compound & space group & theory & result & measured \\
\hline
Gd2IrPb & P4/mmm, no. 123 & r2SCAN & nearest neighbours (Gd–Ir) 2.98 Å; nearest neighbours (Pb–Pb) 3.43 Å & - \\
Hf2Cu5Zn5 & Pmmm, no. 47 & r2SCAN & interband ε2 (0.5 eV) 96; interband ε2 (0.75 eV) 71; interband ε2 (1 eV) 43; interband ε2 (1.25 eV) 34; interband ε2 (1.5 eV) 22; interband ε2 (2 eV) 16 & - \\
La2AuSb4 & P-4m2, no. 115 & r2SCAN+rVV10 & interband ε2 (3 eV) 13; interband ε2 (5 eV) 8.2 & - \\
cubic GaV4Se8 & - & HSE06 & calculated band gap 0.41 eV & band gap = 0.17 eV (cubic lacunar spinel, single crystal, 300 K, infrared reflectivity) \\
Ba2Cu2USe5 & C2/m, no. 12 & r2SCAN+rVV10 shifted to the HSE06 gap & refractive index at long wavelengths 2.66; electronic permittivity 7.09; refractive index at 589 nm 3.06; birefringence at long wavelengths 0.177; birefringence at 589 nm 0.383; onset of direct absorption at 1 per μm 1.70 eV & - \\
Zr2Ni12P7 & P-6, no. 174 & r2SCAN & shear modulus 81.4 GPa; Young's modulus 216 GPa; Poisson ratio 0.33; density 7.42 g/cm³; hydrostatic bulk modulus 207 GPa; universal anisotropy index 0.01 & - \\
CsCuPaTe4 & P21/m, no. 11 & r2SCAN+rVV10 & states at Fermi level with spin-orbit coupling 0.25 per eV per atom & - \\
Ni7In2GaAs2 & C2/m, no. 12 & r2SCAN & states at the Fermi level per eV per atom of its element (As 4p) 0.27 & - \\